DFT results

PBEsol run on TiPd2 [I4/mmm, No. 139], +3% uniaxial strain parallel to [100] finished: volume = 14.8 Å³/atom
HISS run on cubic perovskite calcium stannate finished: volume = 12.7 Å³/atom; vs expt.: volume 10.97 Å³/atom (diffraction)
PET-OMat-S (machine-learned potential) run on titanium dioxide(B) [C2/m, No. 12] finished: volume = 12.2 Å³/atom; vs expt.: TiO2 (P42/mnm): volume 10.38 Å³/atom (diffraction)
r2SCAN run on YNi3Ag2 [P6/mmm, No. 191] finished: volume = 15.8 Å³/atom